At the HSE06 level, the (100) surface of Sr2HfZrO6 [I4/m] (11.5 Å film) shows a calculated direct gap Eg,dir of 5.322 eV.
At the LDA level, a sheet of Sb2S3 [P-3m1] (1 layer) shows a calculated direct gap Eg,dir of 0.996 eV. Experiment gives bulk Sb2S3 (Pnma) a smallest direct gap of 1.72 eV (single crystal, optical absorption).
At the HSE06@PBE level, a (1 0 0)-oriented SnSi2Ge3 surface [I-4m2] (4.1 Å thick hydrogen-passivated film) shows a calculated direct gap Eg,dir of 2.089 eV.
At the HSEsol level, GeSc2Se2Te2 [Imm2] shows a calculated direct gap Eg,dir of 0.918 eV.
According to HSE06, Sr3P4 [Fdd2] has a calculated direct gap Eg,dir of 1.703 eV.
According to PBEsol, MgTaNbO6 [P-421m] has a calculated direct gap Eg,dir of 2.463 eV.
According to HSE06@PBE, a (10-10) film of ZnSe (about 14 Å thick, with Te for the outermost Se) has a calculated direct gap Eg,dir of 1.867 eV.
At the PBE+D4 level, a (0 0 1)-oriented rock-salt SrO surface (10.3 Å thick) shows a calculated direct gap Eg,dir of 2.614 eV. Experiment gives bulk SrO (NaCl structure, Fm-3m) a smallest direct gap of 5.79 eV (2 K, at X).
At the r2SCAN+D3(BJ) level, an ultrathin sheet of ordered GaTe0.5Se0.5 [P3m1] (4-layer-thick film) shows a calculated direct gap Eg,dir of 1.050 eV. As measured, GaTe0.5Se0.5 (alloy, monoclinic, C2/m) has a band gap of 1.8 eV (nanostructure, photoluminescence).
At the HSE03 level, a (0 1 0)-oriented NbVO5 surface [Cm] (3.7 Å thick) shows a calculated direct gap Eg,dir of 3.531 eV.
At the HSE06@PBE level, orthorhombic tridymite (SiO2) [C2221] shows a calculated direct gap Eg,dir of 7.356 eV. Experiment gives SiO2 (P42/mnm) an optical gap of 8.75 eV (single crystal, 290 K, optical absorption threshold).
According to PBEsol, zinc-blende AlP [F-43m] has a calculated direct gap Eg,dir of 2.960 eV. Measurements on it find a smallest direct gap of 3.55 eV (300 K).